Simulation summary

PBEsol+D3 gives KLaSn2O6 in I-42m (-2.25% biaxial strain in the (001) plane, other dimensions held) a computed band gap of 1.85 eV. LAK gives Rb2Ge2Cl3I3 in Pmmm, #47 (fixed Rb2Sn2Cl3I3 cell) a computed band gap of 0.92 eV. LDA gives trigonal K3NaSe2O8 (uniaxial strain ε = +3% along [1-100]) a computed band gap of 3.71 eV. AM05 gives NaLiLu2O4 in I-4m2 a computed band gap of 3.99 eV. PBE gives cerium tin lead oxide (Ce2SnPbO6) in R3, #146 (under biaxial strain of +3% in the (0001) plane) a computed band gap of 1.53 eV. PBE predicts that Nb2CN in P3m1, #156 (uniaxial strain ε = -3% along [1-100]) has a computed band gap of 0.00 eV. HSE06@PBE gives hafnium platinum sulfide (HfPtS4) in P2/m, #10 (uniaxial strain ε = -1.6% along [001]) a computed band gap of 1.24 eV. PBEsol gives RuMnS4 in Cmmm (remark: not the ground state) a computed band gap of 0.00 eV. HSE06 gives ordered Hf0.5Ti0.5S2 in P-4m2, #115 a computed band gap of 1.04 eV. HSE06@PBE gives ordered In0.125Al0.875N in P4/mmm, #123 a computed band gap of 3.60 eV. PBE predicts that CrMnPt2Cd2 in Pm has a computed band gap of 0.00 eV. HSE06 predicts that LaMnPO in P4/nmm, #129 (pressure: 4 GPa) has a computed band gap of 1.77 eV. As measured, LaMnPO (P4/nmm) at ambient pressure has a band gap of 1.0 eV (295 K, infrared transmission).